How well do first-principles methods describe trirutile CoSb2O6?

Band gap. Calculations give 0.00 eV with RPBE, 0.00 eV with revPBE, 1.18 eV with r2SCAN+U, 0.00 eV with PBEsol, 1.42 eV with r2SCANh, 0.00 eV with LDA, 1.87 eV with HSE06, 2.74 eV with PBE0, 0.12 eV with r2SCAN+rVV10, corrected for spin-orbit coupling, 0.00 eV with BLYP, 0.00 eV with optB88-vdW, 0.00 eV with PBE, 0.00 eV with rSCAN and 0.11 eV with r²SCAN. In the lab it is 1.82 eV (optical gap, powder, UV-visible spectroscopy).

Volume. Calculations give 11.74 Å³/atom with PBE, 10.97 Å³/atom with HSEsol, 11.71 Å³/atom with MACE-MPA-0 (machine-learned potential), 11.69 Å³/atom with PBE+U, 12.05 Å³/atom with RPBE, 11.17 Å³/atom with r2SCAN+D3, 11.26 Å³/atom with r²SCAN, 11.31 Å³/atom with PBEsol, 11.52 Å³/atom with optB86b-vdW, 11.91 Å³/atom with rVV10, 11.55 Å³/atom with rev-vdW-DF2, 11.23 Å³/atom with HSE06, 11.97 Å³/atom with revPBE and 11.22 Å³/atom with PBE0. In the lab it is 11.14 Å³/atom (diffraction).

Lattice constant c. Calculations give 9.373 Å with B3LYP, 9.378 Å with PBEsol, 9.328 Å with r²SCAN, 9.281 Å with r2SCANh, 9.283 Å with PBE0, 9.575 Å with rVV10, 9.314 Å with r2SCAN+D4, 9.377 Å with AM05, 9.308 Å with LDA, 9.466 Å with PBE, 9.424 Å with PBE+U, 9.451 Å with optB86b-vdW, 9.282 Å with HSE06 and 9.311 Å with r2SCAN+D3. In the lab it is 9.25 Å (trirutile), 9.276 Å (trirutile), 9.276 Å (diffraction) and 9.28 Å (trirutile).

Lattice constant a. Calculations give 4.61 Å with LDA, 4.724 Å with PBE, 4.667 Å with HSE06, 4.762 Å with revPBE, 4.651 Å with r2SCANh, 4.743 Å with BEEF-vdW, 4.688 Å with rev-vdW-DF2, 4.665 Å with PBE0, 4.798 Å with vdW-DF2, 4.646 Å with r2SCAN+rVV10, 4.662 Å with r²SCAN, 4.66 Å with PBEsol, 4.649 Å with r2SCAN+D4 and 4.702 Å with LAK. Measurements give 4.65 Å (trirutile).